| compound | space group | system | method | result | measured |
|---|---|---|---|---|---|
| δ′-NbN | P63/mmc | +0.8% uniaxial strain along [0001] | r²SCAN | V/N 10.7 A^3/atom | unstrained NbN (P63/mmc): volume 10.55 Å³/atom (diffraction) |
| half-Heusler ZrPtSn | - | uniaxial [001] strain of +1.5% | PET-OMAD-S (machine-learned potential) | wavenumber of the lowest-lying optical phonon at the Brillouin zone centre (negative if imaginary) 161.9 cm-1 | - |